When Sc4NiCu3 (space group P4/mmm) is calculated with r²SCAN, the ab-plane electron-phonon resistivity at room temperature is 20.70 μΩ·cm, the ρ_ph(300 K) along c is 23.27 μΩ·cm, the λ_e-ph is 0.445 and the electronic mean free path ℓ at room temperature is 4.407 nm. We ran r²SCAN on AlHf2O (space group P6_3/mmc) and found that its ab-plane electron-phonon resistivity at room temperature is 43.14 μΩ·cm, its ρ_ph(300 K) along c is 75.60 μΩ·cm, its λ_e-ph is 0.529 and its electronic mean free path ℓ at room temperature is 3.981 nm. In the lab, VN (Fm-3m) shows a resistivity of 85 μΩ cm (295 K, handbook value) and an electron–phonon coupling constant of 0.54 (by McMillan's formula, Coulomb parameter 0.11). In the lab, VN (fcc, Fm-3m) shows a resistivity of 85 μΩ cm. We ran r²SCAN on WC-type VN (space group P-6m2) (remark: doubtful) and found that its ab-plane electron-phonon resistivity at room temperature is 19.45 μΩ·cm, its ρ_ph(300 K) along c is 21.56 μΩ·cm, its λ_e-ph is 0.056 and its electronic mean free path ℓ at room temperature is 38.27 nm. We ran r²SCAN on Ba2PtSi (space group R3m) and found that its ab-plane electron-phonon resistivity at room temperature is 56.62 μΩ·cm, its ρ_ph(300 K) along c is 150.0 μΩ·cm, its λ_e-ph is 0.913 and its electronic mean free path ℓ at room temperature is 6.127 nm. When Cu2Ga2LaZr (space group P-6m2) is calculated with r²SCAN, the ab-plane electron-phonon resistivity at room temperature is 133.0 μΩ·cm, the ρ_ph(300 K) along c is 476.7 μΩ·cm, the λ_e-ph is 1.432 and the electronic mean free path ℓ at room temperature is 2.035 nm. When MgZr (space group P-3m1) is calculated with GGA-PBEsol, the ab-plane electron-phonon resistivity at room temperature is 55.26 μΩ·cm, the ρ_ph(300 K) along c is 60.45 μΩ·cm, the λ_e-ph is 0.870 and the electronic mean free path ℓ at room temperature is 4.443 nm. We ran r²SCAN on LaIrSiP (space group P4/nmm) and found that its ab-plane electron-phonon resistivity at room temperature is 42.32 μΩ·cm, its ρ_ph(300 K) along c is 43.57 μΩ·cm, its λ_e-ph is 0.444 and its electronic mean free path ℓ at room temperature is 6.002 nm. When Hf4AuGeN2 (space group P-6m2) is calculated with r²SCAN, the ab-plane electron-phonon resistivity at room temperature is 31.85 μΩ·cm, the ρ_ph(300 K) along c is 127.3 μΩ·cm, the λ_e-ph is 0.527 and the electronic mean free path ℓ at room temperature is 5.205 nm. When MoNb5Sn2 (space group P-4m2) is calculated with r²SCAN (remark: doubtful), the ab-plane electron-phonon resistivity at room temperature is 160.7 μΩ·cm, the ρ_ph(300 K) along c is 247.4 μΩ·cm, the λ_e-ph is 1.458 and the electronic mean free path ℓ at room temperature is 0.931 nm. We ran GGA-PBEsol on RhPt3 (space group P4/mmm) and found that its ab-plane electron-phonon resistivity at room temperature is 9.297 μΩ·cm, its ρ_ph(300 K) along c is 10.49 μΩ·cm, its λ_e-ph is 0.512 and its electronic mean free path ℓ at room temperature is 4.605 nm. When CuSiSr (space group P-6m2) (on the lattice of SrGaSi) is calculated with GGA-PBEsol, the ab-plane electron-phonon resistivity at room temperature is 16.25 μΩ·cm, the ρ_ph(300 K) along c is 104.9 μΩ·cm, the λ_e-ph is 0.405 and the electronic mean free path ℓ at room temperature is 6.477 nm. When AlNiPtZn (space group I-4m2) is calculated with r²SCAN, the ab-plane electron-phonon resistivity at room temperature is 6.798 μΩ·cm, the ρ_ph(300 K) along c is 3.596 μΩ·cm, the λ_e-ph is 0.221 and the electronic mean free path ℓ at room temperature is 25.13 nm. When C2MoTa (space group R3m) is calculated with r²SCAN, the ab-plane electron-phonon resistivity at room temperature is 31.12 μΩ·cm, the ρ_ph(300 K) along c is 20.11 μΩ·cm, the λ_e-ph is 0.663 and the electronic mean free path ℓ at room temperature is 4.380 nm. We ran r²SCAN on SrNiCuGa (space group R3m) and found that its ab-plane electron-phonon resistivity at room temperature is 8.315 μΩ·cm, its ρ_ph(300 K) along c is 49.53 μΩ·cm, its λ_e-ph is 0.327 and its electronic mean free path ℓ at room temperature is 10.40 nm. When AsCa4Ge (space group P4/mmm) (on the lattice of Ca4SnAs) is calculated with GGA-PBEsol, the ab-plane electron-phonon resistivity at room temperature is 41.47 μΩ·cm, the ρ_ph(300 K) along c is 36.29 μΩ·cm, the λ_e-ph is 0.205 and the electronic mean free path ℓ at room temperature is 8.121 nm. We ran r²SCAN on Au5In (space group P-62m) and found that its ab-plane electron-phonon resistivity at room temperature is 10.84 μΩ·cm, its ρ_ph(300 K) along c is 7.427 μΩ·cm, its λ_e-ph is 0.493 and its electronic mean free path ℓ at room temperature is 11.43 nm. We ran GGA-PBEsol on AlBa2Ga (space group R3m) (remark: doubtful) and found that its ab-plane electron-phonon resistivity at room temperature is 83.08 μΩ·cm, its ρ_ph(300 K) along c is 72.59 μΩ·cm, its λ_e-ph is 0.194 and its electronic mean free path ℓ at room temperature is 8.484 nm. When AgTaZn2 (space group P4mm) (on the lattice of TaCuZn2) is calculated with r²SCAN, the ab-plane electron-phonon resistivity at room temperature is 7.321 μΩ·cm, the ρ_ph(300 K) along c is 11.30 μΩ·cm, the λ_e-ph is 0.217 and the electronic mean free path ℓ at room temperature is 16.04 nm. We ran r²SCAN on CuGe2NiY (space group I-4m2) and found that its ab-plane electron-phonon resistivity at room temperature is 16.34 μΩ·cm, its ρ_ph(300 K) along c is 8.761 μΩ·cm, its λ_e-ph is 0.309 and its electronic mean free path ℓ at room temperature is 9.910 nm. We ran GGA-PBEsol on Ag2BaLaSb2 (space group P-3m1) (on the lattice of BaLaPd2Sb2) and found that its ab-plane electron-phonon resistivity at room temperature is 65.56 μΩ·cm, its ρ_ph(300 K) along c is 919.4 μΩ·cm, its λ_e-ph is 0.427 and its electronic mean free path ℓ at room temperature is 3.411 nm. We ran r²SCAN on La2Se3Sr (space group P-3m1) and found that its ab-plane electron-phonon resistivity at room temperature is 40.80 μΩ·cm, its ρ_ph(300 K) along c is 180.8 μΩ·cm, its λ_e-ph is 0.324 and its electronic mean free path ℓ at room temperature is 5.848 nm. When CaCu3Si (space group I4mm) (on the lattice of CaPt3Si) is calculated with r²SCAN, the ab-plane electron-phonon resistivity at room temperature is 27.84 μΩ·cm, the ρ_ph(300 K) along c is 24.16 μΩ·cm, the λ_e-ph is 0.693 and the electronic mean free path ℓ at room temperature is 4.635 nm. When Rh3W2Zn (space group P4/mmm) is calculated with r²SCAN, the ab-plane electron-phonon resistivity at room temperature is 10.08 μΩ·cm, the ρ_ph(300 K) along c is 12.64 μΩ·cm, the λ_e-ph is 0.390 and the electronic mean free path ℓ at room temperature is 9.743 nm. We ran GGA-PBEsol on C2TaZr (space group P4mm) (on the lattice of TiTaC2) and found that its ab-plane electron-phonon resistivity at room temperature is 14.22 μΩ·cm, its ρ_ph(300 K) along c is 11.41 μΩ·cm, its λ_e-ph is 0.486 and its electronic mean free path ℓ at room temperature is 8.279 nm. When Mg3Zr (space group P4/mmm) is calculated with GGA-PBEsol, the ab-plane electron-phonon resistivity at room temperature is 12.40 μΩ·cm, the ρ_ph(300 K) along c is 41.62 μΩ·cm, the λ_e-ph is 0.305 and the electronic mean free path ℓ at room temperature is 11.01 nm. We ran r²SCAN on Si2Y3 (space group P4/mbm) and found that its ab-plane electron-phonon resistivity at room temperature is 87.21 μΩ·cm, its ρ_ph(300 K) along c is 108.9 μΩ·cm, its λ_e-ph is 0.632 and its electronic mean free path ℓ at room temperature is 2.542 nm. When AgN2SiTi4 (space group P-6m2) is calculated with r²SCAN, the ab-plane electron-phonon resistivity at room temperature is 24.26 μΩ·cm, the ρ_ph(300 K) along c is 94.57 μΩ·cm, the λ_e-ph is 0.348 and the electronic mean free path ℓ at room temperature is 5.887 nm. We ran r²SCAN on Al2PtV (space group P4/mmm) and found that its ab-plane electron-phonon resistivity at room temperature is 13.45 μΩ·cm, its ρ_ph(300 K) along c is 18.25 μΩ·cm, its λ_e-ph is 0.245 and its electronic mean free path ℓ at room temperature is 8.588 nm. We ran r²SCAN on As2C2Ti3Zr (space group P3m1) and found that its ab-plane electron-phonon resistivity at room temperature is 55.36 μΩ·cm, its ρ_ph(300 K) along c is 69.78 μΩ·cm, its λ_e-ph is 0.825 and its electronic mean free path ℓ at room temperature is 2.395 nm. When CInY2 (space group R-3m) is calculated with r²SCAN, the ab-plane electron-phonon resistivity at room temperature is 44.97 μΩ·cm, the ρ_ph(300 K) along c is 139.1 μΩ·cm, the λ_e-ph is 0.449 and the electronic mean free path ℓ at room temperature is 4.358 nm. When AlAuCa (space group P4/nmm) is calculated with r²SCAN, the ab-plane electron-phonon resistivity at room temperature is 10.58 μΩ·cm, the ρ_ph(300 K) along c is 68.61 μΩ·cm, the λ_e-ph is 0.390 and the electronic mean free path ℓ at room temperature is 9.041 nm. We ran r²SCAN on AlHfZr (space group P6_3/mmc) and found that its ab-plane electron-phonon resistivity at room temperature is 62.50 μΩ·cm, its ρ_ph(300 K) along c is 34.02 μΩ·cm, its λ_e-ph is 0.664 and its electronic mean free path ℓ at room temperature is 2.637 nm.